Computed values

* CaMg2PAs (P3m1): evGW0@r²SCAN calculated smallest direct gap 3.247 eV
* Cs2LiRhCl6 (P-3m1): vdW-DF3-opt2 calculated smallest direct gap 1.671 eV
* ordered InTe0.25Se0.5S0.25 (Cm): HSE06+D3(BJ) calculated smallest direct gap 1.116 eV, hole mass (harmonic mean over directions) 0.267 m_e, shear modulus (Hill average) 17.86 GPa, Young's modulus (Hill average) 45.00 GPa, Poisson's ratio (Hill average) 0.260
* MgTeO4 (I-4), on the lattice of MgSeO4: PBEsol calculated smallest direct gap 3.116 eV
* GeSiC3 (R-3m): HSE06 calculated smallest direct gap 1.719 eV
* Na2TlPO4 (I-42m): PBEsol calculated smallest direct gap 3.518 eV
* GaCl2I (C2/m): DD-RSH-CAM calculated smallest direct gap 6.042 eV
* NaAlSe2 (C2): r²SCANh calculated smallest direct gap 3.919 eV
* BaMgS2 (Cmcm): AM05 calculated smallest direct gap 2.444 eV
* ordered In0.6Al0.4P0.6As0.4 (Imm2), -2% biaxial strain in the (001) plane: HSE06 calculated smallest direct gap 1.616 eV, energy relative to the unstrained cell 6.686 meV/atom, mean in-plane stress, positive in tension -2.231 GPa
* Ca2CN2BrI (Cm): optB86b-vdW (remark: doubtful: it relaxed to a cell whose proportions differ from the given one's by over 8%) calculated smallest direct gap 3.978 eV
* SnHfO3 (R3m), -3% biaxial strain in the (0001) plane: r2SCAN calculated smallest direct gap 3.194 eV
* SrO2 (Cmcm), +2.25% uniaxial strain along [001]: HSE06 calculated smallest direct gap 4.813 eV
* K2HfH6 (P-62m), +1.5% biaxial strain in the (0001) plane, other dimensions held: rSCAN calculated smallest direct gap 4.499 eV
* BiGaO3 (Cm), +1% biaxial strain in the (001) plane: revM06 calculated smallest direct gap 6.151 eV
* AlGaSe5 (I-4), at 0.5 GPa: HSE06 calculated smallest direct gap 2.488 eV
* B4 MgSe, +1% biaxial strain in the (0001) plane: GW (G0W0 from r²SCAN) calculated smallest direct gap 4.359 eV [measured: unstrained MgSe (zincblende, F-43m): band gap 4.0 eV]
* CdSnZn2Te4 (I-4): r²SCAN-L calculated smallest direct gap 1.507 eV
* cubic MgO2: r²SCAN+rVV10 calculated smallest direct gap 4.705 eV [measured: MgO2 (Pa-3): optical gap 4.41 eV (nanostructure, UV-Vis absorption)]
* ordered Mg0.5Cd0.5PbP2 (I-4): HISS calculated smallest direct gap 0.926 eV
* Sc2ZnGeN4 (I-4), +0.8% biaxial strain in the (110) plane: HISS calculated smallest direct gap 4.697 eV
* CdBi2Te2Se2 (C2): HSE12 calculated smallest direct gap 1.380 eV
* KVCl6 (R-3): HSE06 calculated smallest direct gap 2.016 eV
* ZrSnS4 (I-4): SOGGA11-X calculated smallest direct gap 4.423 eV
* AuCdAlTe3 (Cm): HSE06 calculated smallest direct gap 0.740 eV
* LiCaN (P4_2/mmc): GW (G0W0 from r²SCAN) calculated smallest direct gap 2.388 eV
* TeSe2 (R-3m), +0.5% uniaxial strain along [1-100]: r²SCANh (remark: doubtful) calculated smallest direct gap 0.533 eV
* Mg4SiGe (R-3m): HSE06 calculated smallest direct gap 1.353 eV
* Se (P3_121), +2.25% shear strain between [11-20] and [0001]: HSE06+D3(BJ) calculated smallest direct gap 1.182 eV [measured: unstrained Se (P3221): smallest direct gap 1.95 eV (at an unstated temperature)]
* TiSiO4 (P6_3mc): evGW0@r²SCAN calculated smallest direct gap 7.447 eV
* YHBr2 (P6_3/mmc), +1.2% biaxial strain in the (0001) plane: MN15-L calculated smallest direct gap 4.442 eV
* MgZnO2 (Pmmn), +3% biaxial strain in the (100) plane, other dimensions held: MN12-SX calculated smallest direct gap 4.375 eV [measured: MgZnO2 (alloy, P63mc): band gap 4.5 eV (film)]